Simulation summary

compound; symmetry; case; theory; remark; result; expt.
ZrTa3Si4Te4; I4mm; +2.4% biaxial strain in the (001) plane, other dimensions held; GAM; -; near-Fermi-level density of states (DOS, window half-width ≈ 0.4 eV) 0.396 states/eV per atom; -
Si3As4; Fd-3m; -; LDA; -; near-Fermi-level density of states (DOS, window half-width ≈ 0.4 eV) 0.442 states/eV per atom; -
MnCu; P4/mmm; -; LDA (VWN); -; "near-Fermi-level density of states (DOS, window half-width ≈ 0.4 eV) 0.773 states/eV per atom; maximum local spin moment 3.218 Bohr magnetons"; -
IrGa; Pnma; -; HSE06; -; near-Fermi-level density of states (DOS, window half-width ≈ 0.4 eV) 0.454 states/eV per atom; -
Cu2MnZrO4; Amm2; -; PBEsol; -; "near-Fermi-level density of states (DOS, window half-width ≈ 0.4 eV) 0.324 states/eV per atom; highest Γ-point phonon frequency of the simulation cell 611.4 cm⁻¹"; -
ordered In2.5Ga0.5S4; I-4; -2% strain applied along the [110] axis; v2-sregTM; doubtful: the cell's symmetry or starting geometry may have kept it from a lower structure; near-Fermi-level density of states (DOS, window half-width ≈ 0.4 eV) 0.232 states/eV per atom; -
Ga; R-3m; external pressure of 2 GPa; MS-PBEl; -; near-Fermi-level density of states (DOS, window half-width ≈ 0.4 eV) 0.257 states/eV per atom; -
Bi4PdRh; P2/m; -; LDA; -; near-Fermi-level density of states (DOS, window half-width ≈ 0.4 eV) 0.328 states/eV per atom; -
MnRu2Sn; P4/mmm; -; LDA; -; "near-Fermi-level density of states (DOS, window half-width ≈ 0.4 eV) 0.533 states/eV per atom; spin polarization near the Fermi level 50.71 %; maximum local spin moment 3.096 Bohr magnetons"; MnRu2Sn (Fm-3m): ordered moment 3.4 μB (for Mn, 15 K, neutron powder diffraction)
YSi; P21/m; -; r2SCAN; -; "near-Fermi-level density of states (DOS, window half-width ≈ 0.4 eV) 0.489 states/eV per atom; G_VRH 70.56 GPa; Hill Young's modulus E_H 169.2 GPa; polycrystalline Poisson's ratio ν (Hill average) 0.199; longitudinal wave speed c_L in a polycrystal 6.477 km/s; v_t (polycrystal) 3.972 km/s"; -
Ni5Sn; Cmmm; -; HSE06; -; "near-Fermi-level density of states (DOS, window half-width ≈ 0.4 eV) 0.304 states/eV per atom; spin polarization near the Fermi level -13.39 %; maximum local spin moment 0.947 Bohr magnetons"; -
WMo2O8; P-3m1; +3% biaxial strain in the (0001) plane; HSE06; -; near-Fermi-level density of states (DOS, window half-width ≈ 0.4 eV) 0.242 states/eV per atom; -
TiGe; Cmcm; -; LDA; -; near-Fermi-level density of states (DOS, window half-width ≈ 0.4 eV) 0.566 states/eV per atom; -
ScAuCu; P4/mmm; -; r²SCAN+SOC; -; near-Fermi-level density of states (DOS, window half-width ≈ 0.4 eV) 0.324 states/eV per atom; -
Mg2Pd2Al; C2/m; -; optB86b-vdW; -; near-Fermi-level density of states (DOS, window half-width ≈ 0.4 eV) 0.360 states/eV per atom; -
Ti3RhMnCo; I4/mmm; -; MGGAC; -; "near-Fermi-level density of states (DOS, window half-width ≈ 0.4 eV) 0.511 states/eV per atom; spin polarization near the Fermi level 47.32 %; maximum local spin moment 1.334 Bohr magnetons"; -
ZrSc; Pmma; 1:1 superlattice; BLYP; -; near-Fermi-level density of states (DOS, window half-width ≈ 0.4 eV) 1.416 states/eV per atom; -
W2CoRu5; I4/mmm; -; r2SCAN; -; "near-Fermi-level density of states (DOS, window half-width ≈ 0.4 eV) 0.837 states/eV per atom; highest Γ-point phonon frequency of the simulation cell 268.1 cm⁻¹"; -
W3SnSe4Te4; Pmm2; -; r²SCAN+rVV10; -; near-Fermi-level density of states (DOS, window half-width ≈ 0.4 eV) 0.262 states/eV per atom; -
Ca4Cu4SbAs3; I4mm; -; r²SCAN+SOC; -; "near-Fermi-level density of states (DOS, window half-width ≈ 0.4 eV) 0.084 states/eV per atom; mixing energy relative to CaCuAs and CaCuSb in the P4/nmm structure 11.69 meV/atom"; -
Zr2InC; Cm; -; optPBE-vdW; -; near-Fermi-level density of states (DOS, window half-width ≈ 0.4 eV) 0.423 states/eV per atom; -
Pt3Al; I4/mcm; -; r²SCAN+SOC; -; near-Fermi-level density of states (DOS, window half-width ≈ 0.4 eV) 0.499 states/eV per atom; -
Hf3WSe5Te3; P3m1; -; rVV10; -; "near-Fermi-level density of states (DOS, window half-width ≈ 0.4 eV) 0.354 states/eV per atom; G_VRH 22.29 GPa; Hill Young's modulus E_H 55.06 GPa; c11 93.58 GPa; c12 20.13 GPa; c13 14.29 GPa"; -
LaCo4Ga; Cmmm; -; PBEsol; -; "near-Fermi-level density of states (DOS, window half-width ≈ 0.4 eV) 1.294 states/eV per atom; spin polarization near the Fermi level -57.82 %; highest Γ-point phonon frequency of the simulation cell 273.7 cm⁻¹; maximum local spin moment 1.137 Bohr magnetons"; LaCo4Ga (alloy, P6/mmm): ordered moment 1.2 μB (for Co, 293 K, neutron powder diffraction)
Mo2WB6; R-3m; -; optB86b-vdW; -; near-Fermi-level density of states (DOS, window half-width ≈ 0.4 eV) 0.419 states/eV per atom; -
Au3Li; Fmmm; -; PBEsol; doubtful: it relaxed to a cell whose proportions differ from the given one's by over 8%; "near-Fermi-level density of states (DOS, window half-width ≈ 0.4 eV) 0.232 states/eV per atom; highest Γ-point phonon frequency of the simulation cell 309.8 cm⁻¹"; -
Pd2AuCu2; C2/m; -; LDA (VWN); -; near-Fermi-level density of states (DOS, window half-width ≈ 0.4 eV) 0.473 states/eV per atom; -
ordered Hf0.5Zr0.5PtSe2Te2; Cm; -; HSE06+D3(BJ); -; "near-Fermi-level density of states (DOS, window half-width ≈ 0.4 eV) 0.150 states/eV per atom; mixing energy relative to HfPtSe2Te2 and ZrPtSe2Te2 in the P3m1 structure 0.073 meV/atom"; -
Ti6Nb2VZn3; Cmmm; -1.2% isotropic strain within the (001) plane; HSE06; -; "near-Fermi-level density of states (DOS, window half-width ≈ 0.4 eV) 0.925 states/eV per atom; strain energy 2.012 meV/atom; mean biaxial stress (tension positive) -1.710 GPa"; -
Sr2Co6AlGa3; P-6m2; -; PBEsol; -; "near-Fermi-level density of states (DOS, window half-width ≈ 0.4 eV) 1.130 states/eV per atom; spin polarization near the Fermi level -54.36 %; G_VRH 61.12 GPa; Hill Young's modulus E_H 155.9 GPa; highest Γ-point phonon frequency of the simulation cell 372.9 cm⁻¹; maximum local spin moment 0.826 Bohr magnetons"; -
Ba2SrLaO4; C2/m; -; SOGGA; -; "near-Fermi-level density of states (DOS, window half-width ≈ 0.4 eV) 0.220 states/eV per atom; mixing energy relative to Ba3LaO4 and Sr3LaO4 in the C2/m structure -9.364 meV/atom"; -
NiSn4; Fmmm; -; HSE06; -; "near-Fermi-level density of states (DOS, window half-width ≈ 0.4 eV) 0.371 states/eV per atom; highest Γ-point phonon frequency of the simulation cell 183.3 cm⁻¹"; -